1. Al10MoNi (P312, no. 149), ε_biax = -0.5% in the (0001) plane: EAM (force field) strain-induced change in total energy 0.378 meV per atom, average of the two in-plane principal stresses (tension taken as positive) -0.764 GPa
2. CuBiOCl2 (Cmcm): r2SCAN+D3(BJ) CBM effective mass 0.43 mₑ
3. BrGaS, 2D sheet, strained -0.5% along both in-plane axes: PET-MAD-S 1.6 (machine-learned potential) (remark: without LO-TO splitting) highest-frequency Γ mode without LO–TO splitting 384 cm^-1
4. AgAu2Ni (F-43m, no. 216): DFT-PBE average band velocity magnitude at EF 5.414 10⁵ m/s
5. Ag2BaIn (R-3m, no. 166): PET-OMat-S (machine-learned potential) elastic stiffness constant C44 9.47 GPa, polycrystalline Poisson's ratio ν (Hill average) 0.356, polycrystalline longitudinal sound velocity 2.876 km s⁻¹, transverse elastic wave velocity in the polycrystal 1.362 km s⁻¹, elastic Debye temperature θD 147.2 K
6. Ag2Cu7NiPt2 (Pmmm, no. 47), P = 12 GPa: DFT-PBEsol longest Ag–X distance (X = first-shell neighbor) 2.690 angstrom, volumetric change -5.614 %
7. GaO6Sr2Ta (I4/m, no. 87), -1% uniaxial deformation along [001]: DFT-PBEsol (remark: without LO-TO splitting) highest-frequency Γ mode without LO–TO splitting 845 cm^-1
8. ordered Si1.5Sn0.5C (P3m1, no. 156), P = 4 GPa: rev-vdW-DF2 DOS within ~0.2 eV of EF 0.294 states/eV per atom
9. β-Li3N: HSE06@PBE theoretical lowest direct bandgap 3.352 eV
10. Al2CoNi (P4/mmm, no. 123): DFT-PBEsol DOS within ~0.2 eV of EF 0.554 states/eV per atom, average band velocity magnitude at EF 3.826 10⁵ m/s
11. ordered GaSe0.75S0.25 (P3m1, no. 156): r2SCAN+D3(BJ) harmonic average of the effective mass of holes over crystal directions 0.368 mₑ
12. ordered CdS0.75Se0.25 (P3m1, no. 156), ε_biax = -1.5% in the (0001) plane: DFT-PBE cell parameter a 4.181 angstrom, c 14.02 angstrom, density 4.887 g/cc, mean nearest-neighbour distance 2.572 angstrom, minimum first-shell coordination distance d_min of Se 2.634 angstrom, longest Se–X distance (X = first-shell neighbor) 2.678 angstrom
13. Co4MoNb (F-43m, no. 216), ε_biax = -1.2% in the (001) plane: DFT-PBEsol DOS within ~0.2 eV of EF 1.767 states/eV per atom, strain-induced change in total energy 4.618 meV per atom, average of the two in-plane principal stresses (tension taken as positive) -5.179 GPa
14. CoPt (Pm-3m, no. 221), P = 6 GPa: revPBE magnetic moment 1.17 Bohr magnetons per atom [measured: CoPt (CuAu type, P4/mmm) at ambient pressure: saturation moment per atom = 1 μB (0 K, ordered state)]
15. AgI3K2 (P-3m1, no. 164): DFT (LDA) bulk elastic modulus 25 GPa
16. HgCd3S2Se2 (Pmm2): Stillinger-Weber (force field) (remark: without LO-TO splitting) highest-frequency Γ mode without LO–TO splitting 368 cm^-1
17. AgAuHg2 (Fm-3m, no. 225), keeping the AuAgGa2 lattice: MACE-MPA-0 (machine-learned potential) lowest zone-centre optic mode frequency (negative when imaginary) 98.40 cm^-1
18. GeO8Si2Sn (P-1, no. 2): GW (G0W0 from PBE) theoretical lowest direct bandgap 4.821 eV
19. ordered Hf0.25Zr0.75O2 (Cmmm, no. 65), P = 6 GPa: DFT-r2SCAN theoretical lowest direct bandgap 4.017 eV
20. C3Si2 (I-4m2, no. 119), +2.4% uniaxial deformation along [001]: DFT-r2SCAN average Poisson strain -0.509 %
21. HfO6SnSr2 (P4/mmm, no. 123), P = 10 GPa: MACE-MPA-0+D3(BJ) (machine-learned potential) volume per atom 13.0 Å^3/atom
22. Ca3P2 (P-3m1, no. 164), +1% uniaxial deformation along [11-20]: GW (G0W0 from PBE) theoretical lowest direct bandgap 2.338 eV
23. hcp Cu (P6_3/mmc, no. 194): DFT-r2SCAN volume per atom 11.5 Å^3/atom [measured: Cu (Fm-3m): volume = 11.81 Å³/atom (diffraction)]
24. ordered SnS0.5Se0.5 (Pmm2, no. 25): DFT-PBEsol cell parameter a 4.134 angstrom, b-axis lattice constant 5.855 angstrom, c 4.173 angstrom, density 5.729 g/cc, mean nearest-neighbour distance 2.850 angstrom, minimum first-shell coordination distance d_min of S 2.791 angstrom